Calculated properties

cubic Cu2 Ni1 Pt1 [F-43m] by MACE-MPA-0 (machine-learned potential) -> lowest optical phonon frequency at Γ (imaginary shown as negative) 133.5 cm^-1
hexagonal silicon carbide [P-6m2] by LDA (remark: without LO-TO splitting) -> highest phonon wavenumber at q = 0 (without LO–TO splitting) 1020 cm^-1 [expt.: SiC (3C (zinc blende), F-43m): highest zone-centre phonon 797.5 cm⁻¹ (292 K, FTIR reflectance)]
WMoC [I-4m2] by PBE -> E_f -0.1 eV atom⁻¹
tetragonal Al2 Ir1 Ti1 [I-4m2] by r2SCAN -> in-plane ρ_0 × λ (⊥ c) 24.12 10⁻¹⁶ Ω m², out-of-plane (c-axis) ρλ product 7.090 10⁻¹⁶ Ω m²
cubic antiperovskite K3OI, 4 GPa by PBEsol -> direction-averaged hole mass m_h (harmonic mean) 1.097 m_e
hexagonal lanthanum oxysulfide, +0.8% (0001) biaxial strain by HSE06@PBE -> computed direct band gap 4.826 eV
aluminum, -0.75% (001) biaxial strain by r2SCAN (remark: doubtful: the k-mesh, or the interpolation on it, may be too coarse) -> ab-plane electron-phonon resistivity at 300 K 2.032 μΩ cm, phonon-limited electrical resistivity ρ_c at 300 K 2.021 μΩ cm, dimensionless electron–phonon coupling λ_el-ph 0.359, conduction-electron mean free path at 300 K 28.70 nm [expt.: unstrained Al (Fm-3m): resistivity 2.655 μΩ cm (293 K, 99.99+% pure), resistivity 2.6 μΩ cm (bulk), electron–phonon coupling constant 0.39 (empirical value)]
hexagonal molybdenum phosphide [P-6m2] by r2SCAN -> average DOS within approximately ±0.2 eV of the Fermi level 0.372 states/eV per atom, average Fermi velocity 6.410 10⁵ m/s, isotropically averaged Drude plasma energy 5.497 eV, ħω_p,ab 5.178 eV, Drude plasma energy ħω_p along the c axis 6.084 eV, ρ × λ (directional average) 11.46 10⁻¹⁶ Ω m²